Calculated properties

Task: estimate the r2SCAN meta-GGA result for BeSO₄ (I4̄).
Answer: V/N 11.6 Å³/atom
In experiments on it, the volume is 11.59 Å³/atom (diffraction).